First-principles data

According to DFT-r2SCAN, TaNbW2C3 (R3m) has a near-Fermi-level density of states (DOS, window half-width ≈ 0.4 eV) of 0.431 states/eV per atom.
According to DFT-HSE06, a (10-10) film of magnesium cadmium zinc sulfide (MgCd$_3$Zn$_2$S$_6$) (t$_{film}$ ≈ 12 Å, surface ∥ parent {11-20}_hex) has a calculated lowest direct band-gap energy E$_{dir}$ of 3.261 eV.
According to r2SCAN+rVV10, a neutral W-site vacancy in ordered Mo$_{0.5}$W$_{0.5}$STe (P$\bar{6}$m2, No. 187) (24-atom supercell, elemental reference states) (remark: doubtful: it includes the strain energy of another functional's geometry) has a formation enthalpy of 5.6 eV.
According to MACE-MPA-0 (machine-learned potential), substitutional Ta on the Nb site (site 1 of 2) in Nb-Ir compound NbIr (Pmma, No. 51) (1/12 substitution) has an energy of substitution of -0.2 eV.
At the DFT-HSE06 level, the (110) facet of Nb-W compound NbW (Amm2, No. 38) (8.3 Å thin film) (remark: doubtful: it includes the strain energy of another functional's geometry) shows a surface energy per unit area of 3.3 J/m².
At the DFT-PBEsol level, the (100) facet of Hf$_4$CN (I4$_1$md, No. 109) (11.3 Å thin film) shows an E$_{vac}$ − E$_F$ of 3.5 eV.
According to r2SCAN+D3(BJ), a neutral Se-site vacancy (site 4 of 5) in ordered Sn$_{0.6}$Ge$_{0.4}$Se$_2$ (P$\bar{1}$, No. 2) (30-atom simulation cell) has a calculated largest gap near E$_F$ of 0.314 eV and a calculated HOMO-LUMO energy gap ΔE$_{HL}$ of 0.000 eV.
At the SOGGA level, calcium rhodium germanide (CaRh$_2$Ge$_2$) (P4/nmm, No. 129) shows a near-Fermi-level density of states (DOS, window half-width ≈ 0.2 eV) of 0.452 states/eV per atom.
At the DFT-r2SCAN level, the (11-20) surface of Ga3N2P (P3m1) (5.1 Å film) shows a surface energy per unit area of 1.0 J/m².
According to DFT-r2SCAN, the Co-Pt-Ni-Al compound Co$_4$PtNiAl$_2$ (C2/m, No. 12) has a near-Fermi-level density of states (DOS, window half-width ≈ 0.4 eV) of 0.778 states/eV per atom, a degree of spin polarisation around E$_F$ of -60.48 % and a maximum local spin moment of 1.657 μ_B.
At the DFT-PBEsol level, substitutional Ni on the Li site in ferroelectric LiNbO$_3$ (R3c, No. 161) (1/8 substitution) shows a net spin magnetisation per cell of 1 μ_B and a maximum local spin moment of 1.120 μ_B.
According to DFT-PBEsol, aluminum nitride (AlN) has a V/N of 10 Å^3/atom. When it is measured, the volume is 10.43 Å³/atom (diffraction).